Simulation summary

- TaTi5C4Si2 in P-3m1, no. 164, [1-100]–[11-20] shear strain: +4.5%: PET-OMat-S (machine-learned potential) energy relative to the unstrained cell 9.134 meV/atom, shear stress 5.292 GPa
- V2Te3 in P-31c, no. 163: DFT (PBEsol) formation energy -0.29 eV per atom
- ordered InSb0.5P0.5 in P-4m2, no. 115: DFT (PBE) bulk modulus 46 GPa
- ordered AlP0.75As0.25 in Cm, no. 8, uniaxial strain ∥ [010]: -2.4%: DFT (PBE) hole mass (harmonic mean over directions) 0.319 m_e, energy relative to the unstrained cell 4.860 meV/atom, uniaxial stress, positive in tension -3.013 GPa
- PtPdSe2S2, 2D sheet, biaxial strain ε∥ = +0.8%: DFT (PBEsol) (remark: doubtful: the cell may not be fully relaxed) ionization potential 5.53 eV
- Ga3P2As in P3m1, no. 156: DFT (PBEsol) calculated band gap 1.18 eV
- Cs2AgSbCl6 double perovskite in Fm-3m: DFT (PBEsol) formation energy -1.34 eV per atom
- L12 Ni3Fe: MEAM (force field) volume 11.2 Å³ per atom [measured: volume = 11.14 Å³/atom (diffraction)]
- ZnGeO2 in P4mm, no. 99, external pressure of 1 GPa: HSE06@PBE calculated band gap 2.12 eV
- ordered Sn0.25Si0.75 in P-4m2, no. 115: DFT (PBEsol) (remark: without LO-TO splitting) highest zone-center phonon frequency 454 cm⁻¹
- ordered Sn0.25Ge0.75S in Pm, no. 6: DFT (LDA) hole mass (harmonic mean over directions) 0.431 m_e
- GeMoN2F4 in Amm2, no. 38: PBE+D3(BJ) (remark: doubtful) hole mass (harmonic mean over directions) 3.143 m_e